{"formula": "ordered GaAs0.75P0.25", "sg": "Cm, no. 8", "case": "biaxially strained by -3% in the (001) plane, cell otherwise fixed", "xc": "r2SCAN+D3(BJ)", "theoretical band gap [eV]": 1.3, "experimental value": "GaAs0.75P0.25 (alloy, F-43m): band gap = 1.72 eV (film, photoluminescence)"}
{"formula": "ordered Ga0.75In0.25N", "sg": "P3m1, no. 156", "xc": "r2SCAN+SOC", "theoretical band gap [eV]": 1.1, "experimental value": "Ga0.75In0.25N (alloy, wurtzite, P63mc): band gap = 2.71 eV (film, spectroscopic ellipsometry)"}
{"formula": "Y2PtZn", "sg": "P4/mmm, no. 123", "case": "(001) biaxial strain, ε = +0.5%", "xc": "GGA-PBE", "density of states within about 0.2 eV of the Fermi energy [states/eV per atom]": 0.597, "Fermi velocity averaged over the Fermi surface [10⁵ m/s]": 4.676, "strain-induced change in total energy [meV per atom]": 0.365, "average in-plane stress (tensile positive) [GPa]": 0.726}
{"formula": "LaTiAl2O6", "sg": "I-42m, no. 121", "case": "under 1.5 GPa", "xc": "GGA-PBE", "magnetic moment [μB/atom]": 0.1}
{"formula": "SrTiO3", "sg": "Amm2, no. 38", "case": "+1.5% [001] uniaxial strain", "xc": "GGA-PBEsol", "theoretical band gap [eV]": 2.0, "experimental value": "unstrained SrTiO3 (Pm-3m): band gap = 3.2 eV (powder, photoelectrochemical photocurrent spectrum)"}
{"formula": "SrZr3O6", "sg": "R32, no. 155", "case": "under 15 GPa", "xc": "GGA-PBEsol", "remark": "doubtful: the gap is so narrow that the bands may be crossed or inverted", "theoretical minimum vertical band gap [eV]": 0.278}
{"formula": "hexagonal BN", "case": "+1.5% [1-100] uniaxial strain", "xc": "rev-vdW-DF2", "lattice parameter along the a axis [Å]": 2.536, "lattice constant c [Å]": 6.554, "D_calc [g cm⁻³]": 2.278, "avg. NN distance rNN [Å]": 1.454, "minimum first-shell distance around N [Å]": 1.454, "d_max from N to its first coordination shell [Å]": 1.466, "experimental value": "unstrained BN (hexagonal, P63/mmc): a = 2.51, c = 6.69 Å (293 K), density = 2.27 g/cm³ (ceramic, sintered)"}
{"formula": "TaNb3As2P2", "sg": "Pmm2, no. 25", "xc": "r2SCAN meta-GGA", "E_form [eV/atom]": -0.9}
{"formula": "β-brass (CuZn)", "sg": "Pm-3m", "xc": "PET-OMat-S (machine-learned potential)", "average volume per atom [A^3/atom]": 13, "experimental value": "volume = 12.77 Å³/atom (diffraction)"}
{"formula": "K2GeF6", "sg": "P-3m1, no. 164", "case": "-0.5% [0001] uniaxial strain", "xc": "HSE06@PBE", "theoretical band gap [eV]": 8.5}
{"formula": "CdCr2S4 thiospinel", "case": "(001)-layered antiferromagnetic order", "xc": "GGA-PBE", "magnetic moment [μB/atom]": 0.0, "experimental value": "CdCr2S4 (spinel, Fd-3m): saturation moment per atom = 0.86 μB"}
{"formula": "KLaHf2O6", "sg": "P4/mmm", "xc": "GGA-PBEsol", "remark": "doubtful", "hole effective mass (harmonic mean over directions) [m_e]": 1.533}